First-principles data

[TASK] C10 Cd1 Mn2 O10 (space group P-1) (remark: doubtful): electron effective mass = 3.33 m_e
[PET-OMat-S (machine-learned potential)] Ni3 Pd3 Pt2 (space group R3m) (remark: without LO-TO splitting): ω_max(Γ) = 247 cm⁻¹
[SCAN] L12 Pt3Ag, +0.5% strain applied along the [110] axis (remark: doubtful): DOS within ~0.2 eV of EF = 0.861 states/eV per atom
[DFT (PBEsol)] Ca2 Co1 Ru1 Sn4 (space group Amm2), +1.5% biaxial (001) strain at constant perpendicular cell length: calculated band gap = 0.0 eV
[PET-OMAD-S (machine-learned potential)] Bi2 Sn1 Sr2 (space group Immm): enthalpy of formation = -0.7 eV per atom
[DFT (PBEsol)] HT-TiPtGe: mean atomic volume = 15 A^3/atom
[DFT (r2SCAN)] Ga1 Li1 S2 (space group Fdd2): mean atomic volume = 20 A^3/atom; vs experimental value: Ga1 Li1 S2 (Pna21): volume = 20.01 Å³/atom (diffraction)
[MACE-MPA-0 (machine-learned potential)] Ir1 Pd1 Si2 (space group Pmc21) (remark: without LO-TO splitting): ω_max(Γ) = 374 cm⁻¹
[PBEsol+D3] ordered AgAl0.5Ga0.5Se2 (space group I-4) (remark: doubtful: it includes the strain energy of another functional's geometry): enthalpy of formation = -0.5 eV per atom
[DFT (r2SCAN)] Co1 Ti1 V2 (space group Immm): bulk modulus B0 = 193 GPa
[HSE06+BSE] F6 H8 N2 Ti1 (space group P-3m1), at 2 GPa: binding energy E_bind of the lowest momentum-direct exciton = 3.386 eV, lowest dipole-allowed exciton energy = 4.913 eV, onset energy of strong light absorption (abs. coeff. 10/μm) = 4.848 eV, reflectance at 589 nm = 5.591 %, refractive index at a wavelength of 589 nm = 1.619
[PET-OMAD-S+D3(BJ) (machine-learned potential)] As3 B4 Ga2 Sb3 (space group P3m1): minimum optical phonon frequency ω_min at the Γ point (imaginary modes negative) = 41.36 cm⁻¹
[DFT (PBEsol)] ordered LaPtSi0.5Ge1.5 (space group Amm2), +1.5% strain applied along the [001] axis: DOS within ~0.2 eV of EF = 0.363 states/eV per atom, axial stress under uniaxial loading (tensile positive) = 1.591 GPa
[PET-OMAD-S (machine-learned potential)] In4GaP2As3 (space group Cm): minimum optical phonon frequency ω_min at the Γ point (imaginary modes negative) = 44.36 cm⁻¹
[MACE-MPA-0 (machine-learned potential)] P1 Pd2 (space group Cmc21): bulk modulus B0 = 139 GPa
[hybrid DFT (HSE06)] UAu2Sn (space group R-3m): DOS within ~0.4 eV of EF = 0.309 states/eV per atom, largest atomic spin magnetic moment = 2.547 μB
[TM] HfCo8 (space group I4/mmm), spins alternating (001) planes: DOS within ~0.4 eV of EF = 2.029 states/eV per atom, largest atomic spin magnetic moment = 0.000 μB
[DFT (PBEsol)] Ag1 Ni1 Sn2 (space group P21/m), -4.5% strain applied along the [010] axis: maximum first-shell Sn–neighbour separation r_max = 3.459 Å, mean strain normal to the load axis = 2.511 %
[WC] rhombohedral KNbO3 (space group R3m), ε_biax = -1.5% in the (11-20) plane: mean atomic volume = 13 A^3/atom; vs experimental value: unstrained KNbO3 (P4mm): volume = 12.98 Å³/atom (diffraction)
[DFT (r2SCAN)] AgW3 (space group Fm-3m): minimum optical phonon frequency ω_min at the Γ point (imaginary modes negative) = 94.40 cm⁻¹
[DFT-LDA] Hf1 Mo3 N6 V2 (space group P3m1): DOS within ~0.4 eV of EF = 0.446 states/eV per atom
[DFT (PBEsol)] Ca2 Mg1 O6 S1 (space group Fm-3m): mean atomic volume = 10 A^3/atom
[PET-OMat-S (machine-learned potential)] La2CoAg (space group R3m): mean atomic volume = 28 A^3/atom
[SevenNet-0 (machine-learned potential)] Ba1 O3 Ti1 (space group I4/m): enthalpy of formation = -3.0 eV per atom; vs experimental value: Ba1 O3 Ti1 (α): formation enthalpy = -1651.8 kJ/mol (298 K)